vdW-DF3-opt1 run on Cu5Pt2Rh (I4/mmm) finished: D(E) averaged from about 0.4 eV below to about 0.4 eV above EF = 0.818 states/eV per atom
DD-r2SCANH run on Mg2Cd4S5Se (Cm), neutral Mg interstitial, 36-atom cell (remark: doubtful) finished: calculated largest gap near EF = 1.820 eV, total spin magnetic moment of the cell = 0.000 μB
HSE06 hybrid DFT run on V2W (I4/mmm), neutral W vacancy, 27-atom cell, V-rich (remark: doubtful: it includes the strain energy of another functional's geometry) finished: formation energy = 3.3 eV
HSE06 hybrid DFT run on Os2TiSi (Fm-3m) finished: calculated band gap = 0.7 eV
DFT (PBEsol) run on V15PbAl8C8 (P3m1) finished: a-axis length = 5.793 Å, c = 13.37 Å
r2SCAN meta-GGA run on Cd2Mg2S3Se (Pmmm) finished: Mg–neighbour distance averaged over the 6 closest atoms = 2.708 Å
PBE0 run on MnFrO6At (P312) (remark: not the ground state) finished: calculated E_gap (HOMO-LUMO) = 2.746 eV, maximum spin magnetic moment on a single atom = 2.717 μB
HSE06 hybrid DFT run on ZnCr4C2P (P-6m2) (remark: doubtful: it includes the strain energy of another functional's geometry) finished: formation energy per atom = 0.4 eV per atom
SOGGA11 run on Mo2BC (Cmcm), Si_C center, site fraction 1/8 finished: D(E) averaged from about 0.4 eV below to about 0.4 eV above EF = 0.398 states/eV per atom
r2SCAN+SOC run on Zr5P2Se4 (C2/m), Hf substituting for Zr (site 1 of 3), 1 in 15 finished: D(E) averaged from about 0.4 eV below to about 0.4 eV above EF = 0.321 states/eV per atom
DFT (PBEsol) run on Nb2O5 (Pbam) finished: average volume per atom = 17 Å3/atom [experiment: Nb2O5 (C2/c): volume 11.91 Å³/atom (diffraction)]
r2SCAN meta-GGA run on IrCo (I41/amd), (001) surface, 7.4 Å film (remark: doubtful) finished: work function = 5.1 eV
r2SCAN meta-GGA run on MgYPd (P-62m) finished: a-axis length = 7.459 Å, c = 4.045 Å
SG4 run on Al3YC3 (P63/mmc), Zn_Al center (3-fold site), site fraction 1/24 finished: substitutional energy = 2.2 eV
r2SCAN meta-GGA run on Pt2Nb, (110) film, ca. 10 Å thick, outermost niobium exchanged for tantalum finished: work function = 4.9 eV
HSE06 hybrid DFT run on AgK2Sb (Cmcm), Cd_Ag center, site fraction 1/8 (remark: doubtful) finished: total spin magnetic moment of the cell = 0.500 μB, maximum spin magnetic moment on a single atom = 0.040 μB